First-principles data

Formula & Symmetry & Case & Theory & Remark & Result & measured \\
\hline
Ta$_{2}$Pt & I4/mmm & - & PET-OMat-S (machine-learned potential) & - & single-crystal elastic constant C11 325.4 GPa; single-crystal elastic constant C12 129.1 GPa; single-crystal elastic constant C13 159.8 GPa; single-crystal elastic constant C33 341.8 GPa; single-crystal elastic constant C44 60.67 GPa & - \\
BaSrHfS$_{4}$ & Cmcm & - & hybrid DFT (HSE06) & - & calculated electronic band gap 1.5 eV & - \\
Pb5SnZnSe7 & R3m & -1% uniaxial strain along [0001] & DFT-PBEsol & - & strain energy per atom 0.393 meV per atom; σ (uniaxial, tension positive) -0.451 GPa & - \\
RaBi$_{2}$O$_{6}$ & P-31m & - & DFT (r2SCAN) & - & calculated electronic band gap 1.7 eV & - \\
C$_{3}$H$_{5}$N$_{3}$O$_{4}$ & Cc & external pressure of 6 GPa & PET-MAD-S 1.6+D3(BJ) (machine-learned potential) & - & lowest zone-center optical phonon frequency (negative if imaginary) 82.90 cm⁻¹ & - \\
Fe$_{2}$Ir$_{2}$Pd$_{3}$ & R3m & - & hybrid DFT (HSE06) & - & magnetic moment per atom 1.3 μ_B/atom & - \\
Sr$_{2}$TiRuO$_{6}$ & P4/mmm & ordered, space group P4/mmm, 67% unlike pairs & r²SCAN+D3(BJ) & - & calculated electronic band gap 0.0 eV & - \\
FeGa$_{12}$ & Im-3 & - & SevenNet-l3i5 (machine-learned potential) & without LO-TO splitting & highest-frequency Γ mode without LO–TO splitting 134 cm⁻¹ & - \\
ordered NaZnSb$_{0.5}$As$_{0.5}$ & P-4m2 & - & DFT (r2SCAN) & - & lowest zone-center optical phonon frequency (negative if imaginary) 52.08 cm⁻¹ & - \\
ScVO3 & Pnma & +1% uniaxial strain along [010] & r²SCAN+D3(BJ)-ATM & - & magnetic moment per atom 0.4 μ_B/atom & - \\
NaHSe & P2$_{1}$/m & sheared by +1.5% between the [001] and [010] axes & hybrid DFT (HSE06) & - & calculated direct band gap 3.491 eV; hole effective mass (harmonic mean over directions) 0.720 m_0; strain energy per atom 0.080 meV per atom; σ$_{shear}$ 0.088 GPa & - \\
PtCo$_{4}$ & I4/m & - & TASK & - & D(E) averaged from about 0.2 eV below to about 0.2 eV above E$_{F}$ 0.953 states/eV per atom; spin polarization ratio near the Fermi energy -76.93 %; maximum site-projected spin moment 1.961 μ_B & - \\
Mg2Zn4S5Te & P3 & - & DFT-PBEsol & - & calculated electronic band gap 2.2 eV & - \\
SrCu$_{3}$Si$_{4}$O$_{12}$ & Im-3 & - & hybrid DFT (HSE06) & doubtful: it includes the strain energy of another functional's geometry & formation energy -2.1 eV atom⁻¹ & - \\
Sc$_{2}$S$_{2}$Te & Immm & - & DFT-PBEsol & - & effective mass of electrons 0.51 m_0 & - \\
O1-NiO$_{2}$ & - & sheared by +2.25% between the [11-20] and [1-100] axes & r²SCAN+rVV10 & doubtful & hole effective mass (harmonic mean over directions) 3.080 m_0 & - \\
ordered Zr$_{0.75}$Hf$_{0.25}$O$_{2}$ & Pmm2 & - & TPSS & doubtful & hole effective mass (harmonic mean over directions) 1.597 m_0 & - \\
RbCrTe$_{2}$O$_{8}$ & P-3 & - & r²SCAN+SOC & - & maximum site-projected spin moment 2.814 μ_B; largest single-atom μ$_{orb}$ (magnitude) 0.034 μ_B & - \\
PbCd$_{4}$Se$_{5}$ & Imm2 & - & DFT-PBEsol & - & formation energy -0.5 eV atom⁻¹ & - \\
BiTaO4 & C2/m & - & r²SCAN+D3(BJ) & - & volume per atom 14 Å3/atom & BiTaO4 (Pnna): volume 13.72 Å³/atom (diffraction) \\
RhPdIn$_{2}$ & P4/mmm & ordered, space group P4/mmm, 67% unlike pairs & MACE-MPA-0 (machine-learned potential) & doubtful: it relaxed to a cell whose proportions differ from the given one's by over 8% & formation energy -0.5 eV atom⁻¹ & - \\
Y2TaNbO8 & P2 & - & hybrid DFT (HSE06) & - & onset of the high-absorption region (α ≥ 10/μm) 5.872 eV; reflectivity at 589 nm 12.52 %; refractive index n (λ = 589 nm) 2.095; k (589 nm) 0.000; refractive index n (λ = 193 nm) 2.912; k (193 nm) 0.652 & - \\
CdRuGa & Cmcm & - & DFT-PBEsol & - & D(E) averaged from about 0.2 eV below to about 0.2 eV above E$_{F}$ 0.394 states/eV per atom & - \\
Rb$_{2}$SbSeCl$_{5}$ & I4mm & - & PET-MAD-S 1.6 (machine-learned potential) & - & bulk elastic modulus 14 GPa & - \\
La$_{5}$AuS$_{8}$ & I-4 & - & SevenNet-l3i5 (machine-learned potential) & - & volume per atom 24 Å3/atom & - \\
Be2ZnCd2SSe4 & P1 & Cm order with 42% unlike pairs & hybrid DFT (HSE06) & - & length of lattice vector a 3.921 angstrom; lattice parameter b 5.558 angstrom; c lattice constant 10.60 angstrom; theoretical density 4.977 g/cm³; average nearest-neighbour interatomic distance 2.310 angstrom & - \\
TiCuGa2 & Cmcm & on the lattice of ScCuGa2 & HSE12 & - & D(E) averaged from about 0.2 eV below to about 0.2 eV above E$_{F}$ 0.361 states/eV per atom & - \\
C$_{2}$HCl$_{5}$ & Pnma & external pressure of 0.5 GPa & r²SCAN+D3(BJ) & - & effective mass of electrons 1.87 m_0 & - \\
Ag$_{7}$Al & Pmmm & - & DFT-PBEsol & - & D(E) averaged from about 0.2 eV below to about 0.2 eV above E$_{F}$ 0.271 states/eV per atom; Voigt–Reuss–Hill shear modulus 31.16 GPa; VRH Young's modulus 85.91 GPa; VRH Poisson's ratio 0.379; polycrystalline longitudinal elastic wave velocity v$_{l}$ 4.022 km s⁻¹; transverse elastic wave velocity in the polycrystal 1.777 km s⁻¹ & - \\
B2 CoFe & - & +4.5% biaxial strain in (110), no Poisson relaxation & hybrid DFT (HSE06) & - & D(E) averaged from about 0.2 eV below to about 0.2 eV above E$_{F}$ 0.133 states/eV per atom; spin polarization ratio near the Fermi energy 82.58 %; maximum site-projected spin moment 3.363 μ_B & unstrained CoFe (Pm-3m): ordered moment 2.8 μB (for Fe, ordered alloy, approximate, neutron diffraction and magnetization) \\
B20 PtAl & P213 & - & DFT (r2SCAN) & - & length of lattice vector a 4.878 angstrom; theoretical density 12.70 g/cm³; average nearest-neighbour interatomic distance 2.603 angstrom & a = 4.864 Å (cubic chiral B20 (FeSi type), 300 K, powder XRD), density 12.8 g/cm³ (X-ray) \\
RuIr2Si2 & P-3m1 & - & hybrid DFT (HSE06) & - & volume per atom 14 Å3/atom & - \\